Benchmark for C4H4Cl4O3 (P21/c)

### Volume
| source | value | notes |
|---|---|---|
| r2SCAN+rVV10 | 13.62 Å³/atom | calculated |
| expt. | 14.61 Å³/atom | 293 K, diffraction |